Computed values

DFT-r2SCAN predicts that CaMg2N2O8 (P-3) (remark: doubtful) has an orientationally averaged effective hole mass (harmonic average) of 3.520 m0.
As measured, ZnSnF6 (R-3) has a volume of 13.55 Å³/atom (diffraction). DFT-r2SCAN gives ZnSnF6 (P312) an average volume per atom of 12.7 Å^3/atom.
MACE-MPA-0 (machine-learned potential) gives Ti2Ge (I4/mmm) an enthalpy of formation of -0.62 eV atom⁻¹.
MS-B86bl predicts that B3PAsSb (P3m1) ((0001) biaxial strain, ε_∥ = -2.25%, ε_⊥ = 0) has a ΔE vs. the undeformed cell of 16.93 meV per atom and an average in-plane stress (tensile positive) of -8.568 GPa.
DFT-PBEsol predicts that HfMoNiSi2 (I-4m2) (on the lattice of HfCoNiSi2) has a lowest Γ-point phonon frequency excluding acoustic modes (imaginary reported as negative) of 133.7 cm-1.
HSE03 predicts that TaGeSi (Fdd2) has a D(E) averaged from about 0.2 eV below to about 0.2 eV above E_F of 0.220 states/eV per atom.
DFT-HSE06 gives Hf3ZrO8 (I-42m) (remark: doubtful: it includes the strain energy of another functional's geometry) an alloy formation enthalpy from the P42/nmc parent compounds HfO2 and ZrO2 of 0.678 meV per atom.
DFT-HSE06 gives ScO2 (P-1) ([001] axis strained uniaxially by +1%) a calculated band gap of 0.00 eV.
r²SCAN+D3(BJ) predicts that MgSb2F12 (P-1) has an average electron effective mass of 0.79 m0.
MACE-MPA-0 (machine-learned potential) predicts that BaSi2 (P4332) ((111) biaxial strain, ε = -1%) has a ΔE vs. the undeformed cell of 1.802 meV per atom and an average in-plane stress (tensile positive) of -1.157 GPa.
PET-MAD-S 1.6 (machine-learned potential) predicts that Cs3TlF4 (R3m) ((0001) biaxial strain, ε_∥ = +2%, ε_⊥ = 0) has a lowest Γ-point phonon frequency excluding acoustic modes (imaginary reported as negative) of 23.70 cm-1.
DFT-PBEsol predicts that CaCoRuGe2 (I-4m2) has an elastic modulus C33 of 164.4 GPa, an elastic modulus C44 of 56.57 GPa, a Hill-averaged Poisson ratio of 0.283, an aggregate compressional wave velocity V_P of 5.246 km/s, a transverse acoustic velocity v_T in polycrystalline form of 2.884 km/s and a Debye characteristic temperature from elastic data of 373.9 K.
HSE12 predicts that SrPbSe2 (R-3m) (with the lattice vectors of CaPbSe2) has a calculated lowest direct bandgap of 2.307 eV.
MS2 predicts that ZnSiN2 (R3m) (+6.75% shear, axes [1-100] and [0001]) has a calculated lowest direct bandgap of 0.839 eV.
r²SCAN+rVV10 predicts that HfVPtS6 (P3m1) (with the lattice vectors of HfNbPtS6) has a net magnetic moment μ of 0.11 μB/atom.
optB88-vdW gives SrCuP (P63/mmc) (with the lattice vectors of BaCuP) a lowest Γ-point phonon frequency excluding acoustic modes (imaginary reported as negative) of 77.35 cm-1.